Compound  Space group  System  Method  Remark  Result  lab value
NbSSe  P6̄m2, no. 187  -  PBE+D3(BJ)  -  enthalpy of formation -1.00 eV/atom  -
SiGe  R-3m  on the lattice of SiSn  LDA  -  bulk modulus B 24 GPa  -
wurtzite InP  P63mc  -  PBE0  -  computed energy gap 2.20 eV  InP (P63mc): band gap 1.42 eV (nanostructure, 300 K, photoluminescence)
CdGa₂PbO₆  R3̄, no. 148  at 3 gigapascals  r²SCAN  doubtful  hole effective mass mh* harmonically averaged over directions 2.118 m0  -